Formula & Symmetry & Case & Functional & Remark & top zone-centre optical mode [cm-1] & expt. \\
\hline
ordered Mg₀.₇₅Zn₀.₂₅O & Pmmm, orthorhombic & - & PBE & without LO-TO splitting & 554 & - \\
AlN & Fm-3m & +1.2% shear strain between [001] and [110] & PBEsol & doubtful: differences from other cells or methods may come from unequal k-meshes, smearings or other settings; without LO-TO splitting & 467 & AlN (F-43m): highest zone-centre phonon = 646 cm⁻¹ (film, infrared spectroscopic ellipsometry) \\
PbSi3C2Ge2 & P3m1 & - & PBEsol & without LO-TO splitting & 715 & - \\
Ti₂HfGeO₈ & Pmm2, orthorhombic & - & PBEsol & without LO-TO splitting & 751 & - \\
ordered GeS₀.₂₅Se₀.₇₅ & P4/mmm, tetragonal & - & r2SCAN & without LO-TO splitting & 196 & - \\
TeP₂ & P6₃/mmc, hexagonal & - & PBE & without LO-TO splitting & 472 & - \\
SnIn2S2Te2 & I-4m2 & - & PET-MAD-S 1.6 (machine-learned potential) & without LO-TO splitting & 270 & - \\
LaLi₄Rb & P6/mmm, hexagonal & -2% uniaxial strain along [0001] & PBEsol & without LO-TO splitting & 314 & - \\
Cd2SeS & P-4m2 & - & PBE & without LO-TO splitting & 237 & - \\
Ag₂Li & P2/m, monoclinic & +0.5% uniaxial strain along [010] & SevenNet-l3i5 (machine-learned potential) & without LO-TO splitting & 353 & - \\
Ni₂CoMn & Pmm2, orthorhombic & - & PET-OMat-S (machine-learned potential) & without LO-TO splitting & 284 & - \\
barium stannate & Pm3̄m, cubic & at 8 GPa & AM05 & without LO-TO splitting & 682 & BaSnO3 (cubic perovskite, Pm-3m): highest zone-centre phonon = 723 cm⁻¹ (single crystal, LO3 mode, flux-grown, far-IR spectroscopy) \\